| crystal | symmetry | theory | result | measured |
|---|---|---|---|---|
| Na<sub>6</sub>Si<sub>2</sub>S<sub>7</sub> | C2/c | r2SCAN meta-GGA | hole band mass in a direction inclined at 21° to [100] 4.5 mₑ; b-axis hole effective mass 8.5 mₑ; effective mass of holes in a direction inclined at 2° to [101] 8.7 mₑ | - |
| RbZn<sub>2</sub>(BO<sub>3</sub>)Br<sub>2</sub> | R32 | r2SCAN meta-GGA | basal-plane hole effective mass 1.7 mₑ | - |
| PtSe<sub>2</sub>Br<sub>6</sub> | P-1 | r²SCAN+rVV10 | effective mass of holes in a direction inclined at 14° to [1−10] 0.58 mₑ; effective mass of holes in a direction inclined at 7° to [110] 7.8 mₑ; m<sub>h</sub> at 7° to the (001) plane normal 29 mₑ | - |
| Al<sub>2</sub>GeO<sub>5</sub> | Pnnm | r2SCAN meta-GGA | b-axis hole effective mass 2.0 mₑ; hole effective mass along the a axis 3.0 mₑ; hole effective mass along the c axis 11 mₑ | - |
| C13H18O2 | P-1 | r²SCAN+rVV10 | hole band mass in a direction inclined at 4° to [100] 10 mₑ; m<sub>h</sub> at 19° to the (001) plane normal 20 mₑ | - |
| C<sub>6</sub>H<sub>8</sub>MnO<sub>4</sub>S<sub>2</sub> | P2<sub>1</sub>2<sub>1</sub>2 | r²SCAN+rVV10 | b-axis hole effective mass 8.7 mₑ; hole effective mass along the c axis 15 mₑ | - |
| KLiF2 | P4/nmm | r2SCAN meta-GGA | basal-plane hole effective mass 1.6 mₑ | - |
| Mg<sub>4</sub>(CN<sub>2</sub>)N<sub>2</sub> | Pnma | r2SCAN meta-GGA | b-axis hole effective mass 0.37 mₑ; hole effective mass along the a axis 21 mₑ; hole effective mass along the c axis 24 mₑ | - |
| Bi<sub>4</sub>O<sub>7</sub> | P-1 | r2SCAN meta-GGA | hole band mass in a direction inclined at 11° to [100] 1.9 mₑ; hole effective mass m<sub>h</sub>* at 20° from [010] 3.9 mₑ; m<sub>h</sub> at 18° to the (001) plane normal 6.6 mₑ | - |
| YOS | Cmce | r2SCAN meta-GGA | b-axis hole effective mass 0.42 mₑ; hole effective mass along the c axis 0.42 mₑ; hole effective mass along the a axis 9.4 mₑ | - |
| Ba<sub>2</sub>SrCaO<sub>4</sub> | P2/m | r2SCAN meta-GGA | b-axis hole effective mass 1.7 mₑ; effective mass of holes in a direction inclined at 14° to [101] 1.7 mₑ; effective mass of holes in a direction inclined at 15° to [10−1] 2.3 mₑ | - |
| K<sub>2</sub>TiF<sub>8</sub> | C2/m | r2SCAN meta-GGA | b-axis hole effective mass 7.2 mₑ; hole band mass in a direction inclined at 8° to [100] 7.3 mₑ | - |
| WSe<sub>6</sub>ICl<sub>6</sub> | P-1 | r²SCAN+U+rVV10 | m<sub>h</sub> at 19° to the (001) plane normal 1.6 mₑ; effective mass of holes in a direction inclined at 20° to [110] 2.4 mₑ; effective mass of holes in a direction inclined at 8° to [1−10] 9.1 mₑ | - |
| Na6RuF12 | P-1 | r2SCAN meta-GGA | effective mass of holes in a direction inclined at 4° to [10−1] 39 mₑ | - |
| CoCrF<sub>5</sub> | Immm | r²SCAN+U | hole effective mass along the c axis 4.3 mₑ; hole effective mass along the a axis 10 mₑ; b-axis hole effective mass 21 mₑ | - |
| Se<sub>3</sub>S<sub>2</sub> | Cc | r²SCAN+rVV10 | hole effective mass m<sub>h</sub>* normal to the (001) plane 0.80 mₑ; hole effective mass along the a axis 3.4 mₑ; b-axis hole effective mass 9.2 mₑ | - |
| Sr<sub>2</sub>GeS<sub>4</sub> | Pnma | r²SCAN+rVV10 | b-axis hole effective mass 1.2 mₑ; hole effective mass along the c axis 1.8 mₑ; hole effective mass along the a axis 10 mₑ | - |
| K<sub>2</sub>Pb<sub>2</sub>Te<sub>2</sub>Se | C2/m | r²SCAN+rVV10 | m* of holes at 19° from the normal to (100) 0.18 mₑ; b-axis hole effective mass 0.88 mₑ; hole effective mass m<sub>h</sub>* at 19° from [001] 1.9 mₑ | - |
| Bi14MoO24 | I4/m | r2SCAN meta-GGA | basal-plane hole effective mass 3.0 mₑ; hole effective mass along the c axis 7.9 mₑ | - |
| rhombohedral Bi2Se3 | R-3m | r²SCAN+rVV10 | basal-plane hole effective mass 0.31 mₑ; hole effective mass along the c axis 0.60 mₑ | hole mass = 0.24 m_e (in the basal plane, magneto-transport), hole mass = 0.25 m_e (density-of-states, from transport) |
| KTl<sub>2</sub>Sc<sub>3</sub>F<sub>12</sub> | R-3m | r2SCAN meta-GGA | basal-plane hole effective mass 6.8 mₑ; hole effective mass along the c axis 1.2 mₑ | - |
| SnRhLi4O6 | C2, monoclinic | r2SCAN meta-GGA | hole effective mass along the a axis 2.0 mₑ; hole effective mass m<sub>h</sub>* normal to the (001) plane 7.8 mₑ; b-axis hole effective mass 8.5 mₑ | - |
| SrAl<sub>2</sub>O<sub>4</sub> | C2 | r2SCAN meta-GGA | hole effective mass m<sub>h</sub>* at 16° from [001] 8.4 mₑ; m* of holes at 16° from the normal to (100) 11 mₑ; b-axis hole effective mass 15 mₑ | - |
| Ac<sub>2</sub>ZrP<sub>2</sub>N<sub>6</sub> | R-3m | r2SCAN meta-GGA | basal-plane hole effective mass 1.2 mₑ; hole effective mass along the c axis 0.46 mₑ | - |